| formula | symmetry | method | average volume per atom [Å3/atom] | measured |
|---|---|---|---|---|
| Sn3O2 | P2 | r²SCAN+rVV10 | 21 | - |
| CrITe | P2$_{1}$/m, monoclinic | r²SCAN+rVV10 | 30 | - |
| BiNbSn$_{2}$ | C2/m, monoclinic | r²SCAN+rVV10 | 26 | - |
| Pd$_{5}$Te$_{3}$ | Ama2, orthorhombic | r²SCAN+rVV10 | 20 | - |
| FeCoRhSbAs4 | P21/c | r²SCAN+rVV10 | 16 | - |
| NiPdSi | P4/nmm | DFT-r2SCAN | 14 | - |
| CdSnMo2O6 | R3 | r²SCAN+U | 13 | - |
| Sb$_{2}$Sn$_{2}$Zn | P3m1, trigonal | r²SCAN+rVV10 | 29 | - |
| VCuSi2 | P63/mmc | DFT-r2SCAN | 13 | - |
| Rh$_{6}$SbTa | P4/mmm, tetragonal | DFT-r2SCAN | 15 | - |
| AsW | Pnma, orthorhombic | r²SCAN+rVV10 | 16 | - |
| BaCuO$_{3}$Y | C2/c, monoclinic | DFT-r2SCAN | 18 | - |
| Zn2GaSbSe2 | P-3m1 | r²SCAN+D4 | 25 | - |
| Al$_{2}$Ge$_{3}$N$_{4}$ | P1, triclinic | DFT-r2SCAN | 13 | - |
| Nb2VO4 | P1 | r²SCAN+U | 13 | - |
| Li$_{2}$O$_{6}$SnV$_{2}$ | Pnma, orthorhombic | r²SCAN+U | 10 | - |
| Ga2MoSe6 | P1 | r²SCAN+rVV10 | 25 | - |
| F$_{8}$RuZr | P2/m, monoclinic | r²SCAN+rVV10 | 13 | - |
| AlCu$_{2}$Mn Heusler alloy | - | DFT-r2SCAN | 13 | volume = 13.17 Å³/atom (diffraction) |
| BBeW | P$\bar{6}$2m, hexagonal | DFT-r2SCAN | 9 | - |
| La4SbO4I | C2/m | r²SCAN+D4 | 23 | - |
| Nd$_{2}$Pd$_{3}$Sb$_{4}$ | P2$_{1}$/m, monoclinic | r²SCAN+rVV10 | 23 | - |
| Mg6As | Pmmn | DFT-r2SCAN | 23 | - |
| Al$_{2}$CoGd | Cmcm, orthorhombic | DFT-r2SCAN | 18 | - |